At the Tersoff (force field) level, rhombohedral Ge5Si3 (space group R3m, #160) (+0.75% [0001] uniaxial strain) shows a volume of 22 Å³/atom.

At the HSE06@PBE level, Mg3PAs (space group Pmm2) (+3% biaxial strain in the (001) plane) shows a calculated band gap of 1.7 eV.

At the PBEsol level, hexagonal HfMoN2 (space group P-6, #174) (+2% [0001] uniaxial strain) shows a density of states within about 0.4 eV of the Fermi level of 0.201 states/eV per atom, an energy relative to the unstrained cell of 7.285 meV/atom and a uniaxial stress, positive in tension of 10.21 GPa.

According to PBE+U, rhombohedral BaCu3Cr4O12 (space group R-3, #148) has a largest spin moment on one atom of 2.830 μB.

According to PET-OMat-S (machine-learned potential), rhombohedral Hf2C (space group R-3m, #166) (remark: without LO-TO splitting) has a top optical phonon of 588 cm-1.

According to PBEsol, PbCdSe2 (space group P3m1) has an energy of formation of -0.4 eV/atom.

According to PBE, rhombohedral Fe5Mn3Pt2 (space group R-3m, #166) has a density of 10.85 g/cm³, a mean distance to the nearest neighbour of 2.476 Å, a lattice constant a of 4.163 Å, a lattice constant c of 25.53 Å and a mean distance from the Mn site to its 8 nearest neighbours of 2.524 Å.

According to PBEsol, rhombohedral Ga4PbSi (space group R3m, #160) (-2% [0001] uniaxial strain) has a mean transverse strain of 0.812 %.

According to PBE, WSnO4 (space group Pnna) (+2.4% biaxial strain in the (010) plane) has a mean electron mass of 2.11 m_e.

According to HSEsol, cubic Ba2OsGaO6 (space group Fm-3m, #225) (remark: not the ground state) has a net moment of 0.3 μB/atom.

At the r2SCAN level, a sheet of ZrSn3S8 shows a calculated smallest direct gap of 1.529 eV.

At the PBEsol level, rhombohedral Hf4S7Se (space group R3m, #160) shows a volume of 23 Å³/atom.

According to PBE, tetragonal CuGaSe2 (space group P4/mmm, #123) has a density of states within about 0.2 eV of the Fermi level of 0.403 states/eV per atom and a mean Fermi velocity of 7.541 10⁵ m/s.

At the GFN1-xTB (tight binding) level, Al2PAs (space group R3m) (-3% biaxial strain in the (0001) plane) shows an energy relative to the unstrained cell of 19.08 meV/atom and a mean in-plane stress, positive in tension of -4.977 GPa.

According to MACE-MPA-0 (machine-learned potential), rhombohedral LaInO3 (space group R-3c, #167) (+2% [0001] uniaxial strain) has an energy relative to the unstrained cell of 2.574 meV/atom and a uniaxial stress, positive in tension of 2.844 GPa.

According to MACE-MPA-0 (machine-learned potential), rhombohedral In6WO12 (space group R-3, #148) (under biaxial strain of -1.5% in the (0001) plane) has an energy relative to the unstrained cell of 4.269 meV/atom and a mean in-plane stress, positive in tension of -3.618 GPa.

At the PET-MAD-S 1.6 (machine-learned potential) level, orthorhombic Zn2Cd4SeTe5 (space group Pmm2, #25) shows an energy of formation of -0.6 eV/atom.

According to PBEsol, CoIr (space group R-3m) (remark: not the ground state; doubtful) has a net moment of 0.7 μB/atom.

At the MACE-MPA-0 (machine-learned potential) level, rhombohedral NaLiNb2O6 (space group R3, #146) (under biaxial strain of +1.5% in the (11-20) plane) shows a volume of 12 Å³/atom.

According to PBE, Ge-III (+1.5% uniaxial deformation along [110], cell otherwise fixed) has a mean distance to the nearest neighbour of 2.530 Å, a shortest distance from Ge to its first shell of neighbours of 2.529 Å and a longest distance from Ge to its first shell of neighbours of 2.561 Å.

In the lab, ZnS (P63mc) shows a volume of 19.81 Å³/atom (4-layer polytype, diffraction). According to PBE+D3(BJ), 4H-ZnS (initial structure: P63mc) has a volume of 20 Å³/atom.

According to PBEsol, rhombohedral CrF3 (space group R-3c, #167) (magnetic ordering: ferromagnetic) has a net moment of 0.8 μB/atom.

According to MACE-MPA-0 (machine-learned potential), orthorhombic HfZr3O8 (space group C222, #21) (under biaxial strain of -1.5% in the (100) plane) has an energy relative to the unstrained cell of 3.739 meV/atom and a mean in-plane stress, positive in tension of -2.709 GPa.

At the PET-MAD-S 1.6 (machine-learned potential) level, CuAlNBr (space group I212121) (+1.6% biaxial strain in the (001) plane) shows an energy relative to the unstrained cell of 5.134 meV/atom and a mean in-plane stress, positive in tension of 3.074 GPa.

At the PBE+D3(BJ) level, trigonal W2Re2Se7Te (space group P3m1, #156) shows a volume of 20 Å³/atom.

According to r2SCAN, trigonal SnGe (space group P3m1, #156) (under biaxial strain of +2% in the (0001) plane) has a strain normal to the (0001) plane of -0.723 %.

At the PBE+D3 level, Janus SnSSe (space group P3m1) (+3.6% uniaxial strain along [11-20], other dimensions held) shows a mean electron mass of 0.38 m_e.

According to optB86b-vdW, tetragonal GaYN2 (space group P4/mmm, #123) (remark: doubtful) has a density of states within about 0.2 eV of the Fermi level of 0.147 states/eV per atom.

According to PET-OMat-S (machine-learned potential), W5Co3Pt2 (space group P4/mmm) (+4.5% shear strain between [001] and [100]) has an energy relative to the unstrained cell of 14.48 meV/atom and a shear stress of 7.282 GPa.

According to HSEsol, BaCaHf2O6 (space group P4/mmm) has a calculated smallest direct gap of 5.444 eV.

According to SevenNet-l3i5 (machine-learned potential), orthorhombic TaNbP2 (space group Imm2, #44) has a shear modulus (Hill average) of 98.47 GPa, a Young's modulus (Hill average) of 254.2 GPa, a Poisson's ratio (Hill average) of 0.291, a longitudinal speed of sound in a polycrystal of 6.202 km/s, a transverse speed of sound in a polycrystal of 3.367 km/s and an elastic Debye temperature of 443.4 K.

In the lab, unstrained TiO2 (P42/mnm) shows a volume of 10.38 Å³/atom (diffraction). At the PET-OMat-S (machine-learned potential) level, rutile (TiO2) (under biaxial strain of -0.75% in the (001) plane) shows a volume of 11 Å³/atom.